First-principles data

Cd$_{2}$IP (11$\bar{2}$0) (P3m1, #156), 8.7 Å film by DFT-PBE → CBM depth below vacuum 3.8 eV
intermetallic CoPtNi (010) (Imm2, #44), 5.4 Å film by DFT-PBE (remark: doubtful) → surface formation energy 2.4 J m⁻²
tungsten carbide (P6$_{3}$mc, #186) by DFT-PBE → volume 13 Å³/atom [measured: WC (P-6m2): volume = 10.38 Å³/atom (diffraction)]
yttrium tantalate (I$\bar{4}$m2, #119) by HSE06@PBE → calculated lowest direct band-gap energy E$_{dir}$ 4.854 eV [measured: YTaO4 (C2/c): band gap = 5.0 eV (transmittance)]
Mg$_{3}$S$_{5}$SeZn$_{3}$ (P3m1, #156), neutral Se-on-S antisite ($\mathrm{Se_{S}}$) (site 5 of 5), 36-atom cell, from the pure elements by PET-OMat-S (machine-learned potential) → formation enthalpy 0.2 eV
lithium disilicate (Ccc2, #37), neutral native Si interstitial ($\mathrm{Si_{i}}$), 36-atom cell by HSE06@PBE → calculated largest spacing between adjacent energy levels near the Fermi level 3.541 eV, calculated energy separation between the highest filled and lowest empty states 3.541 eV
intermetallic PtNiCuAl$_{3}$ (I4/mmm, #139), neutral Al-on-Cu antisite ($\mathrm{Al_{Cu}}$), 24-atom cell, from the pure elements by DFT-PBE (remark: doubtful: it includes the strain energy of another functional's geometry) → formation enthalpy 1.0 eV
InLiO (indium lithium oxide) (P4/mmm, #123), (110) facet, 6.2 Å film by DFT-PBE (remark: doubtful: it includes the strain energy of another functional's geometry) → surface formation energy 0.3 J m⁻²
In6P2Sb3As (Pmm2) by DFT-PBEsol → In$_{3}$PAs$_{2}$–In$_{3}$PSb$_{2}$ mixing energy (Pmm2 endmembers as reference) 13.67 meV atom⁻¹
AlGaMgS4 (R3m) by PBE+D3(BJ) → cell parameter a 3.688 angstrom, cell length c 35.43 angstrom, density 2.975 g/cc, avg. NN distance r$_{NN}$ 2.339 angstrom, average spacing between adjacent layers 11.81 angstrom
rock-salt ZrN (Fm-3m), (001) surface, 6.8 Å film by DFT-r2SCAN → N(E) within ~0.2 eV of E$_{F}$ 0.319 states/eV per atom
HfTiGe2 (Amm2), (010) surface, 5.7 Å film by vdW-DF2 → work function 4.0 eV
nickel monoaluminide (R$\bar{3}$m, #166), Fe dopant on a Ni site ($\mathrm{Fe_{Ni}}$), under +1.6% of biaxial strain in the (0001) plane ({111} on the underlying cubic axes), 1 in 16 by DFT-r2SCAN → substitution energy E$_{sub}$ 0.8 eV
ilmenite-type lithium niobate by DFT-PBEsol → cell parameter a 5.193 angstrom, cell length c 14.16 angstrom, density 4.456 g/cc, avg. NN distance r$_{NN}$ 1.936 angstrom, closest atom–atom distance 1.887 angstrom [measured: a = 5.212, c = 14.356 Å (powder, Powder X-ray Rietveld refinement); LiNbO3 (point group 3m, R3c): density = 4.7 g/cm³ (single crystal)]
lanthanum aluminate (100) (I4/mcm, #140), 5.4 Å film by PET-OMat-S+D3(BJ) (machine-learned potential) → surface formation energy 1.5 J m⁻²
HInO$_{2}$ (100) (Pmn2$_{1}$, #31), 10.0 Å film by PBE0@PBE → calculated lowest direct band-gap energy E$_{dir}$ 4.058 eV [measured: HInO2 (Pmn21): optical gap = 3.7 eV (at an unstated temperature, by diffuse reflectance, on a powder)]